Computed values

Formula & Space group & System & Method & Remark & Result & experiment \\
\hline
Sn3GeSi & R3m, rhombohedral & - & r2SCAN meta-GGA & - & length of lattice vector a 4.368 Å; lattice parameter c 53.42 Å; ρ 5.155 g/cm^3; mean nearest-neighbour distance 2.604 Å; shortest Si–neighbor distance in the first coordination shell 2.405 Å; longest Si bond length in the first coordination shell 2.652 Å & - \\
HfSnS2Te2 & P3m1, trigonal & +2% axial strain in the [11-20] direction & r2SCAN+D3(BJ) & - & length of lattice vector a 3.837 Å; lattice parameter c 12.85 Å; ρ 6.171 g/cm^3; mean nearest-neighbour distance 2.679 Å; shortest S–neighbor distance in the first coordination shell 2.545 Å; longest S bond length in the first coordination shell 2.655 Å & - \\
Mn2AlB2 MAB phase & - & -1% axial strain in the [100] direction & r2SCAN meta-GGA & - & length of lattice vector a 2.840 Å; cell parameter along the b axis 11.10 Å; lattice parameter c 2.818 Å; ρ 5.926 g/cm^3; mean nearest-neighbour distance 1.990 Å; shortest Mn–neighbor distance in the first coordination shell 2.102 Å & Mn2AlB2 (Cmmm): a = 2.921, b = 11.071, c = 2.897 Å (single crystal, 296 K, single-crystal X-ray diffraction, on the paper's own axes) \\
Cd3HgS4 & R3m, rhombohedral & - & HSE06 hybrid DFT & - & length of lattice vector a 4.170 Å; lattice parameter c 40.81 Å; ρ 5.399 g/cm^3; mean nearest-neighbour distance 2.551 Å & - \\
Sn6SiC & P3m1 & +1.5% biaxial strain in the (0001) plane & r2SCAN meta-GGA & - & length of lattice vector a 4.344 Å; lattice parameter c 14.19 Å; ρ 5.389 g/cm^3; mean nearest-neighbour distance 2.538 Å; shortest C–neighbor distance in the first coordination shell 2.188 Å; longest C bond length in the first coordination shell 2.188 Å & - \\
YNiB2 & Amm2, orthorhombic & +0.75% axial strain in the [100] direction & r2SCAN meta-GGA & - & length of lattice vector a 3.857 Å; cell parameter along the b axis 4.783 Å; lattice parameter c 5.940 Å; ρ 5.129 g/cm^3; mean nearest-neighbour distance 1.968 Å; shortest Y–neighbor distance in the first coordination shell 2.730 Å & - \\
Mg2ZnC3N6 & C2/m & at 4 GPa & r2SCAN meta-GGA & - & length of lattice vector a 5.543 Å; cell parameter along the b axis 9.601 Å; lattice parameter c 5.027 Å; ρ 3.119 g/cm^3; mean nearest-neighbour distance 1.455 Å; shortest N–neighbor distance in the first coordination shell 1.221 Å & - \\
SrYIr4 & F-43m, cubic & - & DFT (PBEsol) & - & length of lattice vector a 7.562 Å; ρ 14.52 g/cm^3; mean nearest-neighbour distance 2.826 Å & - \\
NbRuNiAl & I-4m2 & at 8 GPa & r2SCAN meta-GGA & - & length of lattice vector a 3.967 Å; lattice parameter c 6.873 Å; ρ 8.587 g/cm^3; mean nearest-neighbour distance 2.624 Å; shortest Ni–neighbor distance in the first coordination shell 2.624 Å; longest Ni bond length in the first coordination shell 2.805 Å & - \\
RuPtO4 & Cmmm, orthorhombic & - & r2SCAN meta-GGA & - & length of lattice vector a 6.383 Å; cell parameter along the b axis 6.392 Å; lattice parameter c 3.134 Å; ρ 9.356 g/cm^3; mean nearest-neighbour distance 1.962 Å; shortest Ru–neighbor distance in the first coordination shell 1.942 Å & - \\
BiInSb2Te6 & Cm & - & r2SCAN+D3(BJ) & - & length of lattice vector a 20.86 Å; cell parameter along the b axis 4.306 Å; lattice parameter c 7.409 Å; ρ 6.704 g/cm^3; mean nearest-neighbour distance 2.978 Å; conventional-cell β 97.15 ° & - \\
LaYS2 & R3m, rhombohedral & - & r2SCAN meta-GGA & - & length of lattice vector a 3.955 Å; lattice parameter c 20.98 Å; ρ 5.119 g/cm^3; mean nearest-neighbour distance 2.796 Å & - \\
solid hydrogen peroxide (HO) & - & +2.4% isotropic strain within the (110) plane & HSE06+D3 & doubtful: two programs disagree under rVV10 & length of lattice vector a 4.051 Å & unstrained HO (P41212): a = 4.016, c = 7.855 Å (single crystal, 110 K, X-ray diffraction) \\
LaAuSe2 & Pnnm, orthorhombic & -1.5% isotropic strain within the (010) plane & HSE06 hybrid DFT & - & length of lattice vector a 6.492 Å; cell parameter along the b axis 7.737 Å; lattice parameter c 4.544 Å; ρ 7.185 g/cm^3; mean nearest-neighbour distance 2.585 Å; shortest La–neighbor distance in the first coordination shell 3.024 Å & - \\
Al3As2Sb & I-4m2 & - & r2SCAN meta-GGA & - & length of lattice vector a 4.136 Å; lattice parameter c 17.51 Å; ρ 3.908 g/cm^3; mean nearest-neighbour distance 2.509 Å; shortest Al–neighbor distance in the first coordination shell 2.485 Å; longest Al bond length in the first coordination shell 2.626 Å & - \\
SrAl2C2 & P-3m1, trigonal & +0.5% isotropic strain within the (0001) plane & r2SCAN meta-GGA & - & length of lattice vector a 3.536 Å; lattice parameter c 6.576 Å; ρ 3.862 g/cm^3; mean nearest-neighbour distance 2.246 Å; shortest C–neighbor distance in the first coordination shell 2.096 Å; longest C bond length in the first coordination shell 2.134 Å & - \\
VRh & Cmmm, orthorhombic & +1.5% isotropic strain within the (100) plane & r2SCAN meta-GGA & - & length of lattice vector a 5.659 Å; cell parameter along the b axis 6.792 Å; lattice parameter c 2.830 Å; ρ 9.395 g/cm^3; mean nearest-neighbour distance 2.482 Å; shortest V–neighbor distance in the first coordination shell 2.324 Å & - \\
In2Ga2AsP2Sb & P2, monoclinic & under an applied pressure of 0.5 GPa & r2SCAN meta-GGA & - & length of lattice vector a 5.861 Å; cell parameter along the b axis 5.917 Å; lattice parameter c 5.874 Å; ρ 5.116 g/cm^3; mean nearest-neighbour distance 2.485 Å; shortest As–neighbor distance in the first coordination shell 2.494 Å & - \\
In3AlPAs3 & R3m, rhombohedral & +3% axial strain in the [1-100] direction & HSE06 hybrid DFT & - & length of lattice vector a 4.291 Å; lattice parameter c 41.02 Å; ρ 4.874 g/cm^3; mean nearest-neighbour distance 2.546 Å; shortest In–neighbor distance in the first coordination shell 2.554 Å; longest In bond length in the first coordination shell 2.653 Å & - \\
AgZn2Ga & R3m, rhombohedral & - & r2SCAN meta-GGA & - & length of lattice vector a 2.919 Å; lattice parameter c 25.75 Å; ρ 8.084 g/cm^3; mean nearest-neighbour distance 2.724 Å & - \\
Fr2CuAgO4 & Amm2, orthorhombic & +3% axial strain in the [100] direction & HSE06 hybrid DFT & - & length of lattice vector a 5.874 Å; lattice parameter c 12.40 Å; ρ 5.673 g/cm^3; mean nearest-neighbour distance 2.152 Å; shortest O–neighbor distance in the first coordination shell 1.836 Å; longest O bond length in the first coordination shell 2.002 Å & - \\
ZrCdGa2 & P4/mmm, tetragonal & under an applied pressure of 1.5 GPa & r2SCAN meta-GGA & - & length of lattice vector a 4.233 Å; lattice parameter c 4.009 Å; ρ 7.930 g/cm^3; mean nearest-neighbour distance 2.915 Å; ⟨d_NN⟩ (Cd site, 12-fold coordination) 2.941 Å & - \\
Cu2HgSiSeTe3 & Cm, monoclinic & -1.2% axial strain in the [100] direction & r2SCAN meta-GGA & - & length of lattice vector a 8.454 Å; cell parameter along the b axis 8.581 Å; lattice parameter c 7.169 Å; ρ 6.409 g/cm^3; mean nearest-neighbour distance 2.489 Å; shortest Cu–neighbor distance in the first coordination shell 2.424 Å & - \\
L1₂-ordered Pt3Ag & - & - & r2SCAN meta-GGA & - & length of lattice vector a 3.967 Å; ρ 18.43 g/cm^3; mean nearest-neighbour distance 2.805 Å & a = 3.9 Å (AuCu3 I type (L1_2)) \\
RuB2-type OsB2 & - & - & r2SCAN meta-GGA & - & length of lattice vector a 2.877 Å; cell parameter along the b axis 4.685 Å; lattice parameter c 4.073 Å; ρ 12.81 g/cm^3; mean nearest-neighbour distance 1.937 Å; shortest B–neighbor distance in the first coordination shell 1.823 Å & a = 4.673, b = 2.87, c = 4.079 Å (orthorhombic OsB2 type, single crystal, 100 K, Pmmn setting, single-crystal XRD, on the paper's own axes), density 12.828 g/cm³ (X-ray) \\
SrZnOTe & P63mc, hexagonal & - & r2SCAN meta-GGA & - & length of lattice vector a 4.184 Å; lattice parameter c 12.37 Å; ρ 5.250 g/cm^3; mean nearest-neighbour distance 2.230 Å & - \\
η-AuSn4 & Ccce, orthorhombic & +1.6% axial strain in the [001] direction & r2SCAN meta-GGA & - & length of lattice vector a 6.480 Å; cell parameter along the b axis 11.94 Å; lattice parameter c 6.637 Å; ρ 8.691 g/cm^3; mean nearest-neighbour distance 2.894 Å; shortest Au–neighbor distance in the first coordination shell 2.894 Å & AuSn4 (Ccce): a = 6.516 Å (298 K, Bond X-ray diffractometry, on the paper's own axes); unstrained AuSn4 (η, PtSn4 type, Aea2): density 9.2 g/cm³ \\
SrZrPd2 & P4/mmm, tetragonal & -1% isotropic strain within the (001) plane & r2SCAN meta-GGA & - & length of lattice vector a 3.417 Å; mean nearest-neighbour distance 2.943 Å; shortest Zr–neighbor distance in the first coordination shell 2.812 Å; longest Zr bond length in the first coordination shell 2.812 Å & - \\
Cd2HfSnO6 & R3 & -1.5% biaxial strain in the (0001) plane & r2SCAN meta-GGA & - & length of lattice vector a 5.452 Å; lattice parameter c 14.46 Å; ρ 8.275 g/cm^3; mean nearest-neighbour distance 2.071 Å; shortest Cd–neighbor distance in the first coordination shell 2.195 Å; longest Cd bond length in the first coordination shell 2.203 Å & - \\
Zr2CrPt & Cmmm & - & r2SCAN meta-GGA & - & length of lattice vector a 4.687 Å; cell parameter along the b axis 4.688 Å; lattice parameter c 6.483 Å; ρ 10.01 g/cm^3; mean nearest-neighbour distance 2.835 Å; average distance between Pt and its 14 nearest neighbours 3.055 Å & - \\
BaScSiF & P4/nmm & - & HSE06 hybrid DFT & - & length of lattice vector a 4.638 Å; lattice parameter c 9.374 Å; ρ 3.777 g/cm^3; mean nearest-neighbour distance 2.698 Å; shortest Ba–neighbor distance in the first coordination shell 2.691 Å; longest Ba bond length in the first coordination shell 2.691 Å & - \\
NbRuCo2 & P4/mmm, tetragonal & - & r2SCAN meta-GGA & - & length of lattice vector a 3.701 Å; lattice parameter c 3.704 Å; ρ 10.21 g/cm^3; mean nearest-neighbour distance 2.617 Å; shortest Ru–neighbor distance in the first coordination shell 2.617 Å; longest Ru bond length in the first coordination shell 2.618 Å & - \\